Simulation summary

crystal & space group & system & functional & remark & result & observed \\
\hline
LiRhAl$_{2}$ & Fm$\bar{3}$m & (110) face, film 12.7 angstroms in thickness & r2SCAN & - & workfunction 4.31 eV & - \\
ordered Ba$_{0.5}$Ca$_{0.5}$Hf$_{0.75}$Ti$_{0.25}$O$_{3}$ & P$\bar{4}$ & - & PBE+U & doubtful & electron effective mass m* 0.93 mₑ & - \\
Cu6Te2SSe3 & P3m1 & - & PBEsol & - & theoretical density 6.245 g/cc; nearest-neighbor distance averaged over all atoms 2.379 Å; lattice parameter along the a axis 3.960 Å; lattice parameter c 17.72 Å; average distance between S and its 4 nearest neighbours 2.360 Å; average distance between Te and its 4 nearest neighbours 2.494 Å & - \\
ordered AlSe$_{0.5}$S$_{0.5}$ & R3m & 2D sheet, thickness of 4 layers & PBE+D3(BJ) & - & calculated minimum direct energy gap 2.449 eV & - \\
K$_{5}$AuPAs & P6$_{3}$mc & neutral antisite Au on the P sublattice (Au$_{\mathrm{P}}$), relative to the pure elements, supercell of 32 atoms & LDA & - & energy of formation 1.51 eV & - \\
Ga$_{6}$P$_{2}$AsSb$_{3}$ & P3m1 & neutral antisite Ga on the P sublattice (Ga$_{\mathrm{P}}$) (site 1 of 2), 36-atom host supercell & PBEsol & - & M$_{tot}$ per cell 0.000 μB; largest local magnetic moment (spin contribution) 0.000 μB & - \\
wurtzite InAs & P63mc & (10-10) surface, 14.9 Å film & HSE06 & - & calculated energy band gap 1.05 eV & InAs (wurtzite, P63mc): band gap 0.44 eV (nanostructure, 300 K, polarized photocurrent spectroscopy) \\
ordered PtGe$_{0.5}$Si$_{0.5}$ & Pmn2$_{1}$ & - & RPBE & - & density of states within about 0.2 eV of the Fermi energy 0.232 states/eV per atom & - \\
ordered Hf$_{0.5}$Zr$_{0.5}$N & P4/mmm & (110) face, film 6.8 angstroms in thickness & PBE & - & nearest-neighbor distance averaged over all atoms 2.219 Å; vertical distance between the film's topmost and bottommost nuclei 4.804 Å; smallest interatomic separation 2.139 Å & - \\
YB$_{2}$C$_{2}$ & P4/mbm & (101) face, film 5.8 angstroms in thickness & r2SCAN & - & workfunction 3.42 eV & - \\
GeC$_{7}$ & P$\bar{4}$3m & neutral Li in an interstitial position (Li$_{\mathrm{i}}$), Ge-rich limit, 32-atom supercell & PBEsol & doubtful: it includes the strain energy of another functional's geometry & energy of formation 5.52 eV & - \\
Mg6S3Te2Se & P31m & (10-10) surface, 12.8 Å film & PBEsol+D3(BJ) & - & electron affinity 3.52 eV & - \\
TiAl & P$\bar{6}$m2 & (11$\bar{2}$0) face, film 5.7 angstroms in thickness & PBEsol & - & surface formation energy 1.65 J m-2 & - \\
Ca$_{12}$N$_{4}$AsP$_{3}$ & Pm & - & PBEsol & - & E$_{form}$ -1.15 eV atom⁻¹ & - \\
TlGaAlP3 & Imm2 & (010) surface, 4.0 Å film & vdW-DF-cx & - & electron affinity 4.02 eV & - \\
Zn$_{2}$HfSnO$_{6}$ & R3 & Ag replacing Zn (Ag$_{\mathrm{Zn}}$) (site 1 of 2), 25% Ag doping & PW91 & - & calculated max. energy gap near E$_{F}$ 1.684 eV; calculated energy separation between the highest filled and lowest empty states 0.000 eV & - \\
rosiaite-type PbSb$_{2}$O$_{6}$ & - & - & PBE0 & - & calculated energy band gap 3.81 eV & band gap 3.54 eV (powder, UV-vis diffuse reflectance) \\
InGaAlP$_{3}$ & Cm & (010) face, film 5.9 angstroms in thickness & PBE & - & ionization potential (IP) 5.45 eV & - \\
ordered KBeAs$_{0.5}$P$_{0.5}$ & P$\bar{6}$m2 & (11$\bar{2}$0) face, film 3.8 angstroms in thickness & HSE06@PBE & - & electron affinity 1.65 eV & - \\
HfMoN2 & P-6m2 & (11-20) surface, 7.3 Å film & PBE & - & surface formation energy 1.16 J m-2 & - \\
Cs$_{2}$SnCl$_{6}$ & Fm$\bar{3}$m & neutral Sn vacancy (V$_{\mathrm{Sn}}$), relative to the pure elements, supercell of 36 atoms & PET-OMat-S (machine-learned potential) & - & energy of formation 8.42 eV & - \\
rock-salt NaH & - & - & PW91 & - & mean atomic volume 14.1 A^3/atom & volume 14.53 Å³/atom (diffraction) \\
ordered Ge$_{0.5}$Sn$_{0.5}$O$_{2}$ & Cmmm & (010) face, film 6.6 angstroms in thickness & HSE06@PBE & - & calculated energy band gap 2.85 eV & - \\
In$_{2}$PBr & Pmn2$_{1}$ & 2D sheet, thickness of 2 layers & PBE+D3(BJ) & doubtful: the k-points may have missed a band edge, or a crossing of bands & calculated energy band gap 0.37 eV & - \\
wurtzite CdS & - & Br replacing S (Br$_{\mathrm{S}}$), 1-in-18 doping, with +0.75% equibiaxial strain parallel to (0001) & LDA & - & substitution energy 0.62 eV & - \\
ordered Hf$_{0.5}$Zr$_{0.5}$GeO$_{4}$ & I$\bar{4}$ & - & MACE-MPA-0 (machine-learned potential) & - & mean atomic volume 10.7 A^3/atom & - \\
orthorhombic RuB$_{2}$ & - & (100) face, film 7.1 angstroms in thickness & rVV10 & - & density of states within about 0.2 eV of the Fermi energy 0.311 states/eV per atom & - \\
Li$_{3}$InGa & - & (11$\bar{2}$0)-oriented film, thickness of about 9 Å, with substitution of the outermost In by Cd & PBE & - & density of states within about 0.2 eV of the Fermi energy 0.373 states/eV per atom & - \\
tetragonal WSi2 & I4/mmm & As substituting for Si, 25% As & PBE & - & density of states within about 0.4 eV of the Fermi energy 0.271 states/eV per atom & - \\
RuIr & P$\bar{6}$m2 & - & PBE & - & density of states within about 0.4 eV of the Fermi energy 0.929 states/eV per atom & - \\
CdI2-type GeI$_{2}$ & P$\bar{3}$m1 & 2D sheet, thickness of 2 layers & LDA & - & electron affinity 3.90 eV & - \\
β-RuP4 & P-1 & - & HSE06@PBE & - & calculated energy band gap 1.90 eV & band gap 0.64 eV (h, triclinic, powder, 400 to 550 K, thermal gap, twice the resistivity activation energy, resistivity vs temperature) \\